First-principles data

DFT (PBEsol) predicts that Ga2AlAs3 [P3m1, no. 156] has a V/N of 23.0 Å³ per atom.
SevenNet-l3i5 (machine-learned potential) gives Nd2VCrO6 [P4/mmm, no. 123] a V/N of 12.0 Å³ per atom.
GFN1-xTB (tight binding) gives HfTi3O8 [Immm, no. 71] a V/N of 9.7 Å³ per atom.
DFT (PBE) gives Hf3GeO8 [P-43m, no. 215] a V/N of 10.8 Å³ per atom.
DFT (PBE) predicts that Mo [P63/mmc] has a V/N of 16.1 Å³ per atom. When Mo (Im-3m) is measured, the volume is 15.57 Å³/atom (diffraction).
PET-OMat-S (machine-learned potential) gives HfSn3O8 [Pmmm] (+1.5% biaxial strain in the (010) plane) a V/N of 13.0 Å³ per atom.
DFT (PBE) predicts that CdHg3S2Se2 [P3m1, no. 156] has a V/N of 28.6 Å³ per atom.
rev-vdW-DF2 predicts that Al2B4N5P [P3m1, no. 156] (at 3 GPa) has a V/N of 10.8 Å³ per atom.
DFT-LDA gives GeSiAs2Cl2 [C2] a V/N of 26.5 Å³ per atom.
DFT (PBEsol) predicts that TiPdZn2 [P4/mmm, no. 123] has a V/N of 14.4 Å³ per atom.
MACE-MPA-0 (machine-learned potential) predicts that MnP-type platinum silicide has a V/N of 15.2 Å³ per atom. In the lab, it shows a volume of 14.79 Å³/atom (diffraction).
MACE-MPA-0 (machine-learned potential) predicts that Y4Pd4AlBi [P4/m, no. 83] (-3% uniaxial strain along [100]) has a V/N of 22.5 Å³ per atom.
CHGNet 0.3.0 (machine-learned potential) gives barium orthotitanate [I4/mmm, no. 139] a V/N of 15.9 Å³ per atom. Experimentally, Ba2TiO4 (P21/c) has a volume of 17.61 Å³/atom (diffraction).
DFT (PBE) predicts that GaAl6As6P [R3m, no. 160] has a V/N of 23.2 Å³ per atom.
SevenNet-l3i5 (machine-learned potential) predicts that TlNb4O5F [P4/mmm, no. 123] has a V/N of 14.0 Å³ per atom.
EAM (force field) gives Ta2WMo2 [C2/m, no. 12] a V/N of 16.5 Å³ per atom.